DFT results

At the PET-OMAD-S (machine-learned potential) level, trigonal AlGaInP₃ (space group P3m1, #156) shows a lowest q = 0 optical phonon frequency ν_opt (minus sign if imaginary) of 52.51 cm⁻¹, a mean phonon thermal conductivity κ_ph at a temperature of 300 K of 31.04 W m⁻¹ K⁻¹, a κ_L perpendicular to c at 300 K of 35.70 W m⁻¹ K⁻¹, a c-axis phonon thermal conductivity κ_ph at T = 300 K of 21.72 W m⁻¹ K⁻¹ and a directionally averaged lattice thermal conductivity at 300 K without isotope scattering of 31.50 W m⁻¹ K⁻¹. At the DFT (r2SCAN) level, rhombohedral HgMgS₂ (space group R3m, #160) (pressurized to 2 GPa) shows a volume change of -3.104 %. According to DFT (r2SCAN), rhombohedral Ti₃W₂ (space group R3̄m, #166) (remark: without LO-TO splitting) has an ω_max(Γ) of 253 cm⁻¹. At the DFT-PBEsol level, cubic F₆MgSi (space group Fm3̄m, #225) shows a polycrystalline shear modulus in the Voigt-Reuss-Hill approximation of 48.21 GPa, a VRH-averaged elastic modulus E of 122.4 GPa, an elastic constant C11 of 211.5 GPa, an elastic constant C12 of 26.70 GPa and an elastic constant C44 of 30.22 GPa. According to hybrid DFT (HSE06), rhombohedral Br₆HfMn (space group R3̄, #148) (remark: doubtful) has a hole conductivity effective mass (directional harmonic mean) of 2.049 mₑ. According to LAK, monoclinic CdHg₃SSe₂Te (space group Cm, #8) (remark: doubtful: it includes the strain energy of another functional's geometry) has a formation enthalpy of -0.22 eV per atom. At the DFT (LDA) level, tetragonal HfPd₂Pt (space group P4/mmm, #123) shows a N(E) within ~0.2 eV of E_F of 0.194 states/eV per atom and an average band velocity magnitude at E_F of 3.379 10⁵ m/s. According to hybrid DFT (HSE06), cubic Co₇Ir (space group Fm3̄m, #225) has an average volume per atom of 12.2 Å^3/atom. According to DFT (r2SCAN), hexagonal AgLaPt₄ (space group P6̄m2, #187) has a N(E) within ~0.2 eV of E_F of 0.602 states/eV per atom, a direction-averaged Drude plasma frequency of 3.400 eV, an unscreened plasma energy in the basal plane of 3.287 eV, a bare c-axis plasma frequency ω_p,c of 3.614 eV, a mean ρ_0 × λ over crystal directions of 18.70 10⁻¹⁶ Ω m² and a product of resistivity and electron mean free path in the ab plane of 19.95 10⁻¹⁶ Ω m². At the DFT (r2SCAN) level, orthorhombic Al₂AsGa₂N₂Sb (space group Pmm2, #25) shows an average distance from Ga to its 2 nearest neighbors of 2.247 Å. At the rev-vdW-DF2 level, Ag2ZnSiS2TeSe (space group Cm) shows a formation enthalpy of -0.36 eV per atom. At the DFT-PBEsol level, In4BSb5 (space group Imm2) (+0.5% biaxial strain in the (001) plane) shows an average volume per atom of 30.7 Å^3/atom. At the hybrid DFT (HSE06) level, rhombohedral AuCsF₆ (space group R3̄m, #166) (+1% biaxial (0001) strain at constant perpendicular cell length) (remark: without LO-TO splitting) shows an ω_max(Γ) of 640 cm⁻¹. When unstrained AuCsF6 (R-3) is measured, the highest zone-centre phonon is 640 cm⁻¹ (powder, infrared absorption). According to SOGGA11, tetragonal AgAsIn₂S₂ (space group I4̄m2, #119) has an average volume per atom of 28.1 Å^3/atom. At the DFT-PBEsol level, rhombohedral AlPd (space group R3̄m, #166) shows a N(E) within ~0.4 eV of E_F of 0.321 states/eV per atom and a maximum phonon frequency at Γ (simulation cell) of 280.2 cm⁻¹. According to DFT-PBEsol, triclinic Hg₃MgS₂Se₄Zn₂ (space group P1, #1) has an incompressibility of 57 GPa.